First-principles data

Calculations on a (001)-oriented film of CuAsS (about 11 Å thick, with Bi for the outermost As) with PBE+D4 yield a calculated electronic band gap of 0.0 eV. With PBEsol, we obtain for a (001) slab of orthorhombic ordered Si₀.₅Sn₀.₅ (Pmma) (6.0 Å film, hydrogen-capped) a CBM depth below vacuum of 4.0 eV. Calculations on a Hg-on-Al substitution in chalcopyrite AgAlSe₂ (1 in 8) with RPBE (remark: doubtful) yield a M_tot per cell of 0.001 μ_B and a largest local spin magnetic moment μ_spin of 0.000 μ_B. With LDA, we obtain for the (11-20) surface of Ge3SSeTe (P3m1) (4.0 Å film) an ionization energy of 5.1 eV. Calculations on the (110) surface of PtAu (P4/mmm) (6.0 Å film) with PBEsol (remark: doubtful: it includes the strain energy of another functional's geometry) yield a surface energy σ of 1.7 J m⁻². With SevenNet-l3i5 (machine-learned potential), we obtain for a (100) slab of tetragonal Ge₅Si (I4̄m2) (8.1 Å film, hydrogen-capped) an E_surf with the bulk solid and H₂ molecules as reference states of 0.399 J m⁻². With PBE+D3(BJ), we obtain for a neutral S-site vacancy (next to 1 Mo and 2 Ta) in orthorhombic Ta₂WMoS₈ (Pmm2) (24-atom cell, from the pure elements) a formation energy E_f of 3.3 eV. Calculations on a Sn-on-Ta substitution (site 1 of 3) in rhombohedral Ta₃NbC₃ (R3m) (8.33% Sn) with PBE yield a N(E) within ~0.4 eV of E_F of 0.340 states/eV per atom. With PBE, we obtain for a (010) slab of monoclinic ordered GaAs₀.₅P₀.₅ (Cm) (5.9 Å film) a CBM depth below vacuum of 4.5 eV. Calculations on a (110) slab of tetragonal Fe₂CoNi (P4/mmm) (6.8 Å film) with LDA yield a net magnetic moment μ of 1.6 μB per atom. With HSEsol, we obtain for monoclinic CoNbO₄ (C2/m) a calculated electronic band gap of 3.2 eV. Measurements on CsYCdSe3 (Cmcm) find a volume of 30.91 Å³/atom (153 K, diffraction). With PET-OMat-S+D3(BJ) (machine-learned potential), we obtain for orthorhombic CsYCdSe₃ (Cmcm) an atomic volume of 31 Å^3/atom. Calculations on a Se-on-Cl substitution in rhombohedral Mg₂PCl (R3m) (under +1.2% of biaxial strain in the (0001) plane (on the ordered crystal's own axes), 1 in 7) with PBE yield a substitutional energy of 0.5 eV. Calculations on a (112̄0) slab of trigonal ZnSnN₂ (P3m1) (5.1 Å film) with RPBE yield an ionization energy of 5.0 eV. With SevenNet-0 (machine-learned potential), we obtain for monoclinic ordered NiGe₀.₂₅Si₀.₇₅ (Pm) a B_0 of 157 GPa. With LDA, we obtain for a neutral Se vacancy in NbWSe2Te2 (P-6m2) (24-atom cell) (remark: doubtful) a N(E) within ~0.4 eV of E_F of 0.310 states/eV per atom. Calculations on trigonal Ti₂VCN₂ (P3̄m1) with PET-OMAD-S (machine-learned potential) yield an elastic constant C44 of 189.8 GPa, a ν_VRH of 0.252, a speed of sound (longitudinal, polycrystalline) of 9.423 km/s, a polycrystalline shear wave velocity of 5.428 km/s and a θ_D^el of 857.0 K. Calculations on trigonal Co₃ZnSi₅ (P3m1) with SevenNet-0 (machine-learned potential) yield a modulus of rigidity (Hill average) of 10.10 GPa, a Hill Young's modulus E_H of 29.63 GPa, an elastic constant C11 of 176.1 GPa, an elastic constant C12 of 155.1 GPa, an elastic constant C13 of 129.3 GPa and an elastic constant C33 of 174.3 GPa. Calculations on a (110) slab of tetragonal W₂MoSi₆ (I4/mmm) (9.1 Å film) with optB88-vdW yield a calculated electronic band gap of 0.0 eV. With r2SCAN, we obtain for KNa (Pm-3m) a B_0 of 5 GPa. Calculations on a (112̄0) slab of rhombohedral Hg₂Zn₃S₄Se (R3m) (5.9 Å film) with PBEsol+D3 yield an ionization energy of 6.0 eV. With WC, we obtain for trigonal ScGa₂N₃ (P3m1) a calculated largest energy gap near the Fermi level of 2.414 eV and a calculated E_LUMO − E_HOMO of 2.414 eV. Calculations on a (101̄0) slab of trigonal Nb₂C (P3̄m1) (13.5 Å film) with PBEsol yield an E_vac − E_F of 3.3 eV. With PBE, we obtain for the (11-20) surface of La3LuO6 (P3m1) (5.8 Å film) an ionization energy of 3.8 eV.